{"formula": "Fe2As", "sg": "P4/nmm", "xc": "r2SCANh", "Fe spin moment [μB]": 3.15, "lab value": "ordered moment = 1.28 μB (Cu2Sb type, for Fe, M(I) site)"}
{"formula": "aluminum tribromide", "sg": "P21/c, No. 14", "xc": "DFT-LDA", "volume per atom [Å3/atom]": 29, "lab value": "volume = 34.16 Å³/atom (293 K, diffraction)"}
{"formula": "A15 V3Ga", "sg": "Pm-3n", "xc": "rev-vdW-DF2", "volume per atom [Å3/atom]": 13}
{"formula": "GdAs", "sg": "Fm-3m", "xc": "DFT (PBE)", "E_form [eV per atom]": -1.5, "lab value": "formation enthalpy = -74.4 kcal/mol (NaCl structure)"}
{"formula": "Ge1 Ir1", "sg": "Pnma, No. 62", "xc": "OFR2", "E_form [eV per atom]": -0.3, "lab value": "formation enthalpy = -66.21 kJ/mol (direct synthesis calorimetry)"}
{"formula": "spinel mercury chromium selenide", "xc": "HSE06+D3", "remark": "D3 may have made this false", "E_form [eV per atom]": -0.8}
{"formula": "defect chalcopyrite mercury indium selenide", "xc": "rev-vdW-DF2", "E_form [eV per atom]": -0.4}
{"formula": "Ba1 In2 La2 S7", "sg": "Pbam, No. 55", "case": "structure relaxed at the r²SCAN level", "xc": "r2SCAN0", "calculated minimum direct energy gap [eV]": 3.17}
{"formula": "CsCl-type ruthenium aluminide", "xc": "rev-vdW-DF2", "elastic stiffness constant C33 [GPa]": 327, "elastic stiffness constant C44 [GPa]": 126, "elastic stiffness constant C66 [GPa]": 126}
{"formula": "cobalt bromide", "sg": "P-3m1, No. 164", "xc": "rVV10", "E_form [eV per atom]": -0.3, "lab value": "formation enthalpy = -52.8 kcal/mol (298 K)"}
{"formula": "Na1 O3 Os1", "sg": "Pnma, No. 62", "xc": "PBE0", "calculated minimum direct energy gap [eV]": 2.55, "lab value": "band gap = 0.1 eV (extrapolated to 0 K, by optical conductivity)"}
{"formula": "NdB6", "sg": "Pm-3m", "xc": "DFT-LDA", "bulk modulus K [GPa]": 190, "lab value": "bulk modulus = 205 GPa (single crystal, 200 K, ultrasonic)"}
{"formula": "Cr1 Na1 O6 Si2", "sg": "C2/c, No. 15", "xc": "MS2", "a-axis length [angstrom]": 9.598, "unit cell dimension b [angstrom]": 8.704, "lattice parameter c [angstrom]": 5.272, "lattice parameter β [degrees]": 107.66, "lab value": "a = 9.572, b = 8.709, c = 5.268 Å (single crystal, single-crystal X-ray diffraction, on the paper's own axes)"}
{"formula": "zircon-type terbium phosphate", "xc": "r2SCAN+rVV10", "remark": "the highest of several in any direction", "ν_LO(Γ) [1/cm]": 1188}
{"formula": "B2 TiCo", "sg": "Pm-3m", "xc": "r2SCAN+D4", "a-axis length [angstrom]": 2.981, "lab value": "a = 2.991 Å (bcc, X-ray diffraction)"}
{"formula": "matlockite-type lead fluorobromide", "xc": "AM05", "isotropic shear modulus [GPa]": 12.1, "E_iso [GPa]": 30.9, "isotropic transverse contraction ratio": 0.276, "elastic stiffness constant C11 [GPa]": 70.3, "elastic stiffness constant C12 [GPa]": 34.6, "elastic stiffness constant C13 [GPa]": 23.1}
{"formula": "NdTe2", "sg": "P4/nmm", "xc": "PBE+D3", "remark": "4f levels left out", "calculated bandgap energy [eV]": 0.0, "lab value": "band gap = 0.48 eV"}
{"formula": "Cs2 Hg6 S7", "sg": "P42nm, No. 102", "xc": "r2SCAN meta-GGA", "E_form [eV per atom]": -0.5}
{"formula": "vanadium(III) oxychloride", "sg": "Pmmn, No. 59", "case": "structure optimized with r2SCAN+rVV10+U", "xc": "HSE06 hybrid DFT", "calculated bandgap energy [eV]": 3.0, "lab value": "band gap = 2.0 eV (bulk)"}
{"formula": "cesium silver indium chloride double perovskite", "sg": "Fm-3m, No. 225", "xc": "HSEsol", "calculated bandgap energy [eV]": 2.3}
{"formula": "Pd2Si", "sg": "P-62m", "xc": "r2SCAN0", "E_form [eV per atom]": -0.9, "lab value": "formation enthalpy = -240 kJ/mol (298 K)"}
{"formula": "triclinic copper tungstate", "sg": "P-1, No. 2", "xc": "HSE06 hybrid DFT", "elastic stiffness constant C33 [GPa]": 184, "elastic stiffness constant C44 [GPa]": 78.5, "elastic stiffness constant C66 [GPa]": 72.2}
{"formula": "cubic scandia", "sg": "Ia-3, No. 206", "xc": "RPBE", "calculated bandgap energy [eV]": 3.9, "lab value": "band gap = 5.7 eV"}
{"formula": "fluorite calcium fluoride", "xc": "r2SCAN+rVV10", "isotropic shear modulus [GPa]": 45.3, "E_iso [GPa]": 117, "isotropic transverse contraction ratio": 0.290, "elastic stiffness constant C11 [GPa]": 176, "elastic stiffness constant C12 [GPa]": 51.5, "elastic stiffness constant C13 [GPa]": 51.5, "lab value": "shear modulus = 40.9 GPa (polycrystal), Young's modulus = 99 GPa (polycrystal), Poisson's ratio = 0.29 (fluorite), C11 = 165 GPa (293 K), C12 = 46 GPa (293 K)"}
{"formula": "Ag1 Gd1 Ge1", "sg": "P-62m, No. 189", "xc": "rVV10", "a-axis length [angstrom]": 7.281, "lattice parameter c [angstrom]": 4.277, "lab value": "a = 7.17, c = 4.241 Å (hexagonal ZrNiAl-type, single crystal, 300 K, powder XRD)"}
{"formula": "helvite (Be3Mn4Si3O12S)", "xc": "HSE06 hybrid DFT", "elastic stiffness constant C33 [GPa]": 175, "elastic stiffness constant C44 [GPa]": 56.4, "elastic stiffness constant C66 [GPa]": 56.4}
{"formula": "wurtzite AlN", "sg": "P63mc", "xc": "r2SCAN meta-GGA", "E_form [eV per atom]": -1.6, "lab value": "formation enthalpy = -318 kJ/mol, or -1.648 eV/atom (hexagonal, 298 K)"}
{"formula": "δ′-LiAl3", "sg": "Pm-3m", "xc": "vdW-DF3-opt2", "elastic stiffness constant C33 [GPa]": 134, "elastic stiffness constant C44 [GPa]": 37.9, "elastic stiffness constant C66 [GPa]": 37.9}
{"formula": "L21 Pd2TiSn", "xc": "DFT (PBEsol)", "a-axis length [angstrom]": 6.378, "lab value": "a = 6.335 Å (cubic MnCu2Al-type full Heusler, 300 K, powder XRD)"}
{"formula": "Sr2ZnSn2OS6", "sg": "P-421m", "xc": "HSE06 hybrid DFT", "volume per atom [Å3/atom]": 25}
{"formula": "YNiAl2", "sg": "Cmcm", "xc": "PET-OMATPES (a learned potential that was trained on r2SCAN), at its own relaxed structure and not DFT's", "E_form [eV per atom]": -0.7}
{"formula": "β-iron(II) sulfate", "xc": "HSE06 hybrid DFT", "remark": "in its own antiferromagnetic order", "magnetic moment per atom [μB per atom]": 0.0}